Computed values

crystal	space group	case	experimental value	method	mean atomic volume [Å^3/atom]
C14H14N4Se6	#2	-	-	r²SCAN+D3(BJ)-ATM	11.2
Pd5Zr3	#123	uniaxially strained by +0.75% along [110]	-	DFT-r2SCAN	17.7
Sn7S5SeTe	R3m	-	-	DFT-PBEsol	25.0
C4Cl3CoO4Si	#146	uniaxially strained by +1.5% along [11-20]	-	r²SCAN+D3(BJ)	18.8
AsBaMn2P	#107	-	-	MACE-MPA-0 (machine-learned potential)	19.5
ordered SrZn1.5Cd2.5	#115	-	-	BEEF-vdW	26.2
ordered RhPdSb0.5As0.5	#99	uniaxially strained by -2% along [110]	-	DFT-r2SCAN	16.4
palmierite-type Ba3O8V2	-	(0001) biaxial strain, ε = -1%	unstrained Ba3O8V2 (R-3m): volume 15.70 Å³/atom (diffraction)	DFT-r2SCAN	15.7
O4TaY	#115	at a pressure of 10 GPa	O4TaY (P2/c) at ambient pressure: volume 12.22 Å³/atom (diffraction)	DFT-PBEsol	10.7
C7H3F2N	#11	at a pressure of 1.5 GPa	C7H3F2N (P21/m) at ambient pressure: volume 11.80 Å³/atom (172 K, diffraction)	r²SCAN+D3(BJ)-ATM	10.3
Li4NCl	R-3m	-1.5% biaxial strain in the (10-10) plane	-	WC	12.4
CaCoGe	#12	at a pressure of 6 GPa	-	DFT-HSE06	18.0